DFT results

Task: estimate the HSE result for trigonal ordered GaTe0.5Se0.5 (P-3m1) (uniaxial ε_[0001] = -3.6%, ε_⊥ = 0).
Answer: calculated VBM–CBM gap 0.83 eV
When GaTe0.5Se0.5 (alloy, monoclinic, C2/m) is measured, the band gap is 1.8 eV (nanostructure, photoluminescence).

Q: What does PBE+D3(BJ) give for monoclinic ordered GaAs0.5P0.5 (P21/m)?
A: The calculated VBM–CBM gap is 0.44 eV.
Experiment gives GaAs0.5P0.5 (alloy, F-43m) a band gap of 2.0 eV (300 K).

Task: estimate the LDA result for a 2D slab of Nb2HfMoS4Se4.
Answer: calculated VBM–CBM gap 0.19 eV

Q: What does HSE give for wurtzite InP?
A: The calculated VBM–CBM gap is 1.72 eV.
Measurements on InP (P63mc) find a band gap of 1.42 eV (nanostructure, 300 K, photoluminescence).

Q: What does HSE06@PBE give for orthorhombic SnSi2O6 (C222) (+1% uniaxial strain parallel to [010])?
A: The calculated VBM–CBM gap is 5.13 eV.

Task: estimate the GGA-PBE result for tetragonal LaFe2P2 (I4/mmm) ((001)-plane biaxial strain: -1.6%).
Answer: calculated VBM–CBM gap 0.00 eV
As measured, unstrained LaFe2P2 (I4/mmm) has a band gap of 0 eV (a metal, no gap).

Task: estimate the rVV10 result for InSrH3 (Pm-3m).
Answer: calculated VBM–CBM gap 0.00 eV

Q: What does GW (G₀W₀@PBE) give for hexagonal BN (P-6m2) (+3% biaxial strain in (0001), no Poisson relaxation)?
A: The calculated VBM–CBM gap is 5.55 eV.
In the lab, unstrained BN (P-6m2) shows an optical gap of 6.04 eV (deep-UV cryogenic micro-photoluminescence of the exciton).